ZnMgO<sub>2</sub> [Pm], +0.75% shear deformation between [001] and [010]; GGA-PBEsol; lowest zone-centre optic mode frequency (negative when imaginary) 81.67 cm⁻¹; direction-averaged optical dielectric constant 3.875; mean long-wavelength refractive index 1.968
InHF<sub>2</sub> [P4/mmm]; GGA-PBE; atomic volume 17 Å^3/atom
Al<sub>3</sub>B<sub>3</sub>N<sub>5</sub>P [P3m1]; PBEsol+D3; CBM effective mass 0.49 m₀
AlB<sub>5</sub>N<sub>6</sub> [P3m1], uniaxially strained by +2% along [1-100]; HSE06@PBE; calculated smallest direct gap 6.174 eV
Cd<sub>2</sub>RbKO<sub>3</sub> [R-3m], at 2 GPa; GGA-PBE; (V − V<sub>0</sub>)/V<sub>0</sub> -15.31 %
VTiHfN<sub>3</sub> [P3m1], at 8 GPa; r²SCAN; (V − V<sub>0</sub>)/V<sub>0</sub> -2.664 %
B2 PdTi; r²SCAN; a-axis lattice constant 3.158 Å; D<sub>calc</sub> 8.132 g/cm³; ⟨d<sub>NN</sub>⟩ 2.735 Å; closest interatomic contact involving palladium 2.735 Å [observed: a = 3.18 Å (diffraction)]
Ti<sub>3</sub>SrBa<sub>2</sub>O<sub>9</sub> [Cmmm], biaxially strained by +1% in the (001) plane; GGA-PBEsol; calculated smallest direct gap 1.894 eV
NbCrSnSrO<sub>6</sub> [F-43m]; r2SCANh (remark: not the ground state); magnetic moment 0.3 μB/atom
Pb<sub>2</sub>Si<sub>3</sub>C<sub>4</sub>Ge [P3m1], biaxially strained by +1.5% in the (0001) plane; rev-vdW-DF2; atomic volume 16 Å^3/atom
gallium selenide (GaSe), two-dimensional (2D) nanosheet, -1.2% in-plane biaxial strain; GGA-PBE; CBM depth below vacuum 3.8 eV
scandium phosphate (ScPO<sub>4</sub>) [I-4]; r²SCAN (remark: without LO-TO splitting); highest-frequency Γ mode without LO–TO splitting 1103 cm⁻¹
WNbS3Te [P-6m2], -0.8% uniaxial strain along [11-20]; PBE+D3(BJ); atomic volume 19 Å^3/atom
MoTaN [P4/nmm], biaxially strained by -2.25% in the (110) plane, cell otherwise fixed; r²SCAN; DOS near E<sub>F</sub> (about ±0.2 eV) 0.237 states/eV per atom; E<sub>strained</sub> − E<sub>unstrained</sub> 33.20 meV/atom; average in-plane stress (σ<sub>xx</sub> + σ<sub>yy</sub>)/2 (tensile > 0) -19.94 GPa
GaAlAs2 [P3m1]; GFN1-xTB (tight binding); arithmetic mean of the Voigt and Reuss shear moduli 29.42 GPa; isotropic Young's modulus in the Voigt–Reuss–Hill (VRH) scheme 76.10 GPa; elastic stiffness coefficient c<sub>11</sub> 104.7 GPa; elastic stiffness coefficient c<sub>12</sub> 46.45 GPa; elastic stiffness coefficient c<sub>13</sub> 31.66 GPa; elastic stiffness coefficient c<sub>33</sub> 123.9 GPa
In<sub>4</sub>PAs<sub>3</sub> [P-43m], uniaxially strained by -0.8% along [111]; PET-OMAD-S (machine-learned potential) (remark: without LO-TO splitting); highest-frequency Γ mode without LO–TO splitting 300 cm⁻¹
InGaMgO4 [R3m]; GGA-PBEsol; atomic volume 12 Å^3/atom
Zn<sub>5</sub>Y [P6/mmm]; GGA-PBE; DOS near E<sub>F</sub> (about ±0.2 eV) 0.344 states/eV per atom
Al<sub>8</sub>TaTi<sub>3</sub> [Imm2]; GGA-PBEsol; E<sub>form</sub> -0.4 eV atom⁻¹
high cristobalite (silica); LDA; calculated smallest direct gap 5.300 eV [observed: SiO2 (P42/mnm): optical gap = 8.75 eV (single crystal, 290 K, optical absorption threshold)]
H<sub>2</sub>HgSiO<sub>4</sub> [Pm]; GGA-PBE; calculated smallest direct gap 1.226 eV
2H-SiGe; PET-OMAD-S (machine-learned potential); atomic volume 21 Å^3/atom
germanium selenide (GeSe), two-dimensional (2D) nanosheet, -2% in-plane biaxial strain; GGA-PBE; CBM depth below vacuum 3.4 eV
AlInN<sub>2</sub> [P3m1]; PET-OMat-S (machine-learned potential); arithmetic mean of the Voigt and Reuss shear moduli 80.75 GPa; isotropic Young's modulus in the Voigt–Reuss–Hill (VRH) scheme 204.9 GPa; elastic stiffness coefficient c<sub>11</sub> 253.8 GPa; elastic stiffness coefficient c<sub>12</sub> 92.08 GPa; elastic stiffness coefficient c<sub>13</sub> 80.59 GPa; elastic stiffness coefficient c<sub>33</sub> 316.8 GPa